Simulation summary

Task: estimate the PET-OMAD-S (machine-learned potential) result for La3Mo2N3O4 (space group I-4m2, tetragonal) (remark: without LO-TO splitting).
Answer: highest zone-center phonon 717 cm⁻¹

In experiments on CdF2 (Fm-3m), the static permittivity is 8.33 (300 K, at 0.1-10 MHz).
Task: estimate the PBEsol result for cadmium(II) fluoride (space group P3121, trigonal) (remark: doubtful).
Answer: static dielectric constant 25.0

Task: estimate the PBEsol result for ordered In0.75Al0.25N (space group Pm, monoclinic) (+1% uniaxial strain along [100]).
Answer: hole mass (harmonic mean over directions) 0.145 m_e, energy relative to the unstrained cell 0.908 meV/atom and uniaxial stress, positive in tension 2.181 GPa

Task: estimate the LDA result for HfZrN2 (space group P-6m2) (+1.6% biaxial strain in the (0001) plane).
Answer: density of states within about 0.2 eV of the Fermi level 0.258 states/eV per atom, energy relative to the unstrained cell 11.39 meV/atom and mean in-plane stress, positive in tension 9.965 GPa

Q: What does PBE0 give for ordered Ga0.5Al0.5As0.5Sb0.5 (space group P3m1, trigonal) (remark: doubtful: the run may have ended in a false, metastable or unconverged electronic or spin state)?
A: The calculated smallest direct gap is 0.591 eV.

Q: What does PBE give for PrNi2Si2 (space group I4/mmm, tetragonal) (remark: doubtful)?
A: The magnetic moment is 0.39 μB per atom.

Task: estimate the PBE result for Co2IrNiAs2 (space group P-62m, hexagonal) (+1% biaxial strain in the (0001) plane).
Answer: strain normal to the (0001) plane -1.935 %

Q: What does PBEsol give for HfZrO4 (space group P-4m2) (+1.5% biaxial strain in the (001) plane)?
A: The energy relative to the unstrained cell is 8.456 meV/atom and the mean in-plane stress, positive in tension is 8.462 GPa.

Task: estimate the PBEsol result for Ag2Cu3NiSn2 (space group Amm2, orthorhombic) (+1% biaxial strain in the (001) plane).
Answer: lattice constant a 4.413 Å, lattice constant b 5.566 Å, lattice constant c 9.914 Å, density 9.581 g/cm³, mean distance to the nearest neighbour 2.670 Å and shortest distance from Ni to its first shell of neighbours 2.661 Å

Task: estimate the GW (G₀W₀@PBE) result for ordered TiSi0.5Ge0.5N2O (space group P1, triclinic) (+1% biaxial strain in the (001) plane).
Answer: calculated smallest direct gap 4.312 eV

Q: What does LDA give for zinc-blende GeC (space group F-43m) (+2% biaxial strain in the (001) plane)?
A: The volume is 12.2 Å³ per atom.

Q: What does PBEsol give for Cd2ZnS2Se (space group Imm2, orthorhombic)?
A: The hole mass (harmonic mean over directions) is 0.244 m_e.

Q: What does MACE-MPA-0 (machine-learned potential) give for ordered Ba0.5Sr0.5PbO3 (space group P4/mmm, tetragonal) (remark: without LO-TO splitting)?
A: The highest zone-center phonon is 615 cm⁻¹.

Task: estimate the GLLB-SC result for BaPbSn2O6 (space group Amm2, orthorhombic) (-1.5% biaxial strain in the (100) plane).
Answer: calculated smallest direct gap 3.914 eV

Task: estimate the HSE06 result for ordered InP0.5As0.5 (space group P-4m2, tetragonal).
Answer: calculated band gap 0.42 eV

Task: estimate the PET-OMat-S+D3(BJ) (machine-learned potential) result for In2Al3B3N8 (space group Pm, monoclinic).
Answer: formation energy -0.76 eV per atom

Experiment gives NiO (R-3m) an ordered moment of 2 μB (rhombohedral, for Ni, neutron diffraction), a Poisson's ratio of 0.28 (single crystal, 298 K, Voigt-Reuss-Hill average of measured pseudocubic elastic constants), a longitudinal speed of sound of 6.58 km/s (trigonal, single crystal, 296 K, Hill average from single-crystal constants, ultrasonic pulse), a transverse speed of sound of 3.614 km/s (trigonal, single crystal, 300 K, Hill average from single-crystal constants, ultrasonic pulse) and a Debye temperature of 579.2 K (trigonal, single crystal, 296 K, from elastic constants, ultrasonic pulse).
Task: estimate the r2SCAN result for NiO (space group R-3m).
Answer: elastic constant C44 118.9 GPa, largest spin moment on one atom 1.556 μB, Poisson's ratio (Hill average) 0.299, longitudinal speed of sound in a polycrystal 7.173 km/s, transverse speed of sound in a polycrystal 3.842 km/s and elastic Debye temperature 613.8 K

Task: estimate the MEAM (force field) result for C3Si2 (space group R3m, rhombohedral) (-1% biaxial strain in the (11-20) plane).
Answer: energy relative to the unstrained cell -3.465 meV/atom and mean in-plane stress, positive in tension -5.359 GPa

Q: What does LDA give for SnGeSb4Te8 (space group C2/m) (remark: doubtful: it includes the strain energy of another functional's geometry)?
A: The formation energy is -0.08 eV per atom.

Task: estimate the revPBE result for ordered Hg0.5Zn0.5O (space group P3m1, trigonal) (at 10 GPa).
Answer: volume 13.7 Å³ per atom

Task: estimate the revPBE result for Mn2AsBr (space group P3m1, trigonal).
Answer: magnetic moment 0.00 μB per atom

Q: What does PET-OMat-S (machine-learned potential) give for Ti3Mn3InSb (space group Amm2, orthorhombic) (+2.4% biaxial strain in the (001) plane)?
A: The volume is 17.1 Å³ per atom.

Task: estimate the GLLB-SC result for ordered Hg0.25Zn0.75Se (space group P3m1, trigonal) (on the lattice of HgZn3S4).
Answer: calculated smallest direct gap 1.372 eV

Task: estimate the RPBE result for a two-dimensional structure of ordered In0.5Ga0.5S (-1% biaxial strain in its plane) (remark: doubtful).
Answer: electron affinity 4.51 eV